DFT-PBEsol predicts that ZnNaP [P4/nmm] has a volume of 18.3 Å³ per atom. DFT-PBE predicts that BiAgS₂ [R-3m] has a density of 7.005 g/cm³, a mean distance to the nearest neighbour of 2.812 Å, a lattice constant a of 4.049 Å, a lattice constant c of 19.09 Å and a mean distance from the S site to its 6 nearest neighbours of 2.828 Å. In the lab, it shows a = 4.07, c = 19.06 Å (β, matildite). In the lab, BiAgS2 (room-temperature phase, hexagonal, P-3m1) shows a density of 6.94 g/cm³ (298 K, X-ray). HSEsol gives an atomically thin sheet of In₂TeSe (+2.25% in-plane biaxial strain) (remark: doubtful) an electron affinity of 4.33 eV. GLLB-SC gives alpha-Ga₂O₃ [R-3c] (uniaxially strained by -1% along [0001]) a calculated band gap of 4.96 eV. As measured, unstrained Ga2O3 (α, corundum, R-3c) has a band gap of 5.1 eV. MACE-MPA-0+D3(BJ) (machine-learned potential) gives MgS [F-43m] a volume of 22.4 Å³ per atom. In the lab, MgS (Fm-3m) shows a volume of 17.61 Å³/atom (diffraction). rigid-ion Morse (force field) predicts that TiSiO₄ [Cmmm] has a lowest optical phonon at the zone centre (negative if imaginary) of 38.57 cm⁻¹. DFT-PBE predicts that an atomically thin sheet of NbS₂ has a mean distance to the nearest neighbour of 2.483 Å, a height between the outermost atoms of 3.079 Å, a lattice constant a of 3.375 Å and a mean distance from the Nb site to its 6 nearest neighbours of 2.483 Å. MACE-MPA-0 (machine-learned potential) gives GeSb [F-43m] a formation energy of 0.26 eV per atom. DFT (LDA) gives MgZnSe2 [P3m1] (remark: without LO-TO splitting) a highest zone-center phonon of 301 cm⁻¹. GFN1-xTB (tight binding) gives Ge₅Si₃ [P3m1] (uniaxially strained by -1% along [11-20]) an energy relative to the unstrained cell of 0.789 meV/atom and a uniaxial stress, positive in tension of -1.077 GPa. rev-vdW-DF2 predicts that WOSe [P-6m2] (remark: without LO-TO splitting) has a highest zone-center phonon of 672 cm⁻¹. DFT-PBEsol predicts that GeSi₃ [R3m] has a calculated band gap of 0.42 eV.